ordered Hg0.5Zn0.5Se0.5Te0.5 [#156]; Stillinger-Weber (force field) (remark: without LO-TO splitting); maximum zone-center phonon frequency (no LO-TO splitting): 291 cm⁻¹
Ti3Co3GeSi2 [#174]; MACE-MPA-0 (machine-learned potential) (remark: without LO-TO splitting); maximum zone-center phonon frequency (no LO-TO splitting): 410 cm⁻¹
C15 YAl2; GGA-PBE (remark: without LO-TO splitting); maximum zone-center phonon frequency (no LO-TO splitting): 382 cm⁻¹
CsTlPtCl3Br3 [#160]; PET-MAD-S 1.6 (machine-learned potential) (remark: without LO-TO splitting); maximum zone-center phonon frequency (no LO-TO splitting): 309 cm⁻¹
Li2PbSn [#123], under uniaxial strain of -1.5% in the [110] direction; GGA-PBE (remark: without LO-TO splitting); maximum zone-center phonon frequency (no LO-TO splitting): 281 cm⁻¹
ScAlO3 [R3]; SevenNet-l3i5 (machine-learned potential) (remark: without LO-TO splitting); maximum zone-center phonon frequency (no LO-TO splitting): 677 cm⁻¹
Cs2Ge2Cl3Br3 [Cm]; GGA-PBEsol (remark: without LO-TO splitting); maximum zone-center phonon frequency (no LO-TO splitting): 246 cm⁻¹
L10 NiFe [P4/mmm], +3% biaxial strain in the (100) plane, other dimensions held; GGA-PBEsol (remark: without LO-TO splitting); maximum zone-center phonon frequency (no LO-TO splitting): 260 cm⁻¹
cubic La2O3; r²SCAN (remark: without LO-TO splitting); maximum zone-center phonon frequency (no LO-TO splitting): 512 cm⁻¹ [experimental value: La2O3 (P-3m1): highest zone-centre phonon = 408 cm⁻¹ (single crystal, Raman spectroscopy)]
W5GeSi2 [#46]; PET-MAD-S 1.6 (machine-learned potential) (remark: without LO-TO splitting); maximum zone-center phonon frequency (no LO-TO splitting): 462 cm⁻¹
orthorhombic GeS, (100)-plane biaxial strain: +2.4%; rev-vdW-DF2 (remark: without LO-TO splitting); maximum zone-center phonon frequency (no LO-TO splitting): 319 cm⁻¹
Li2AuAs [#225]; LDA (remark: without LO-TO splitting); maximum zone-center phonon frequency (no LO-TO splitting): 368 cm⁻¹
Ga2Al3As5 [R3m]; LDA (remark: without LO-TO splitting); maximum zone-center phonon frequency (no LO-TO splitting): 382 cm⁻¹
delta-WN [P-6m2]; LDA (remark: without LO-TO splitting); maximum zone-center phonon frequency (no LO-TO splitting): 506 cm⁻¹
MgSiN2 [#160], (0001)-plane biaxial strain: +3%; GGA-PBE (remark: without LO-TO splitting); maximum zone-center phonon frequency (no LO-TO splitting): 1002 cm⁻¹ [experimental value: unstrained MgSiN2 (wurtzite-derived orthorhombic, Pna21): highest zone-centre phonon = 1026 cm⁻¹ (powder, Raman)]
ordered K3Ta0.5Nb0.5O8 [#5]; SevenNet-l3i5 (machine-learned potential) (remark: without LO-TO splitting); maximum zone-center phonon frequency (no LO-TO splitting): 940 cm⁻¹
MgSnN2 [P3m1], at 8 GPa; MACE-MPA-0 (machine-learned potential) (remark: without LO-TO splitting); maximum zone-center phonon frequency (no LO-TO splitting): 661 cm⁻¹
TiMoS4 [Pm]; GFN1-xTB (tight binding) (remark: without LO-TO splitting); maximum zone-center phonon frequency (no LO-TO splitting): 366 cm⁻¹
TaVN2 [#187], (0001)-plane biaxial strain: +1%; PET-OMAD-S (machine-learned potential) (remark: without LO-TO splitting); maximum zone-center phonon frequency (no LO-TO splitting): 637 cm⁻¹
MgMn5Ir2 [Amm2]; MACE-MPA-0 (machine-learned potential) (remark: without LO-TO splitting); maximum zone-center phonon frequency (no LO-TO splitting): 329 cm⁻¹
LiInO2 [#123]; rev-vdW-DF2 (remark: without LO-TO splitting); maximum zone-center phonon frequency (no LO-TO splitting): 654 cm⁻¹
D022 VAl3, (001) biaxial strain, ε∥ = +3.6%, ε⊥ = 0; GGA-PBEsol (remark: without LO-TO splitting); maximum zone-center phonon frequency (no LO-TO splitting): 336 cm⁻¹
ordered Hg0.375Zn0.625Se [#156]; PET-OMat-S (machine-learned potential) (remark: without LO-TO splitting); maximum zone-center phonon frequency (no LO-TO splitting): 218 cm⁻¹
TiWC [#156]; PET-OMAD-S (machine-learned potential) (remark: without LO-TO splitting); maximum zone-center phonon frequency (no LO-TO splitting): 681 cm⁻¹